Calculations on rubidium cobalt chloride (RbCoCl3) in P63/mmc with r2SCAN+U+rVV10 shifted to the HSE06 gap yield a static index of refraction (electronic only) of 1.74, a high-frequency dielectric constant ε∞ of 3.02, an index of refraction n for 589 nm light of 1.76, a Δn(λ → ∞) of 0.025, a Δn at 589 nm of 0.026 and an Abbe number Vd of 41. When it is measured, the refractive index is 1.668 (at 589 nm, in the basal plane, grain immersion in white light).
Calculations on tetragonal Br6Rb2Te in I4/m with r2SCAN+rVV10 yield a mh (∥ ab) of 1.3 m0 and a hole effective mass along [001] of 4.2 m0.